{"formula": "PbO", "sg": "P4/nmm", "experimental value": "static permittivity 25.9 (tetragonal)", "xc": "revPBE+D3", "static dielectric constant κ": 18}
{"formula": "wurtzite AlN", "sg": "#186", "experimental value": "static permittivity 8.5 (wurtzite, 300 K)", "xc": "HSEsol", "static dielectric constant κ": 8}
{"formula": "cubic CaF2", "experimental value": "static permittivity 6.8 (fluorite)", "xc": "RPBE", "static dielectric constant κ": 10}
{"formula": "PbCuAsS3", "sg": "Pmn21", "experimental value": "static permittivity 40 (seligmannite, 295 K, at 2 GHz)", "xc": "DFT (PBEsol)", "static dielectric constant κ": 23}
{"formula": "brucite MgO2H2", "experimental value": "static permittivity 7 (powder)", "xc": "r2SCAN+rVV10", "static dielectric constant κ": 7}
{"formula": "rhombohedral Sb2Te3", "experimental value": "static permittivity 168 (trigonal, in the basal plane)", "xc": "revPBE", "remark": "it relaxed far from the starting structure", "static dielectric constant κ": 76}
{"formula": "zinc blende GaP", "sg": "#216", "experimental value": "static permittivity 11.1 (zincblende, 298 K)", "xc": "r2SCAN+rVV10", "static dielectric constant κ": 11}
{"formula": "2H-MoSe2", "sg": "P63/mmc", "experimental value": "static permittivity 17.8 (2H, in the basal plane, infrared reflectivity)", "xc": "PBE0", "static dielectric constant κ": 11}
{"formula": "VYO4", "sg": "#141", "experimental value": "static permittivity 11.03 (polycrystal, microwave TE01δ resonator)", "xc": "BLYP", "static dielectric constant κ": 13}
{"formula": "chalcopyrite CdSiAs2", "sg": "I-42d", "xc": "HSE06+D3", "static dielectric constant κ": 12}
{"formula": "Ti4CdCu3O12", "sg": "#204", "xc": "DFT (PBEsol)", "static dielectric constant κ": 181}
{"formula": "Mo3K2O10", "sg": "#15", "experimental value": "static permittivity 5.6 (ceramic, microwave, sintered at 520 C)", "xc": "DFT (PBE)", "static dielectric constant κ": 11}
{"formula": "Ba3NiTa2O9", "sg": "P-3m1", "experimental value": "static permittivity 23 (perovskite, ceramic, microwave frequency)", "xc": "BLYP", "static dielectric constant κ": 39}
{"formula": "BiTeI", "sg": "#156", "xc": "HSE06+D3", "static dielectric constant κ": 27}
{"formula": "α-GeS", "experimental value": "static permittivity 25.1 (along c)", "xc": "r2SCANh", "static dielectric constant κ": 14}
{"formula": "orthorhombic perovskite GaLaO3", "experimental value": "static permittivity 25 (orthorhombic, at 1 MHz)", "xc": "revPBE+D3", "static dielectric constant κ": 27}
{"formula": "BGO (Bi4Ge3O12)", "experimental value": "static permittivity 16 (cubic, single crystal, clamped)", "xc": "r2SCAN0", "static dielectric constant κ": 14}
{"formula": "beta-CdP2", "sg": "#96", "xc": "BLYP", "static dielectric constant κ": 13}
{"formula": "MnNb2O6", "sg": "Pbcn", "experimental value": "static permittivity 22.4 (ceramic, microwave frequency)", "xc": "DFT (PBE)", "static dielectric constant κ": 29}
{"formula": "TbPO4", "sg": "#141", "experimental value": "static permittivity 8.5 (ceramic, microwave frequency)", "xc": "revPBE", "static dielectric constant κ": 10}
{"formula": "scheelite-type GdLiF4", "xc": "r2SCAN, with HSE06's ε∞", "static dielectric constant κ": 8}
{"formula": "scheelite WSrO4", "sg": "#88", "experimental value": "static permittivity 7.9 (ceramic, microwave frequency)", "xc": "B3LYP", "static dielectric constant κ": 9}
{"formula": "rock salt CaS", "sg": "#225", "experimental value": "static permittivity 9.3", "xc": "r2SCANh", "static dielectric constant κ": 10}
{"formula": "cubic Sc2O3", "sg": "#206", "experimental value": "static permittivity 14.5", "xc": "PBE0", "static dielectric constant κ": 15}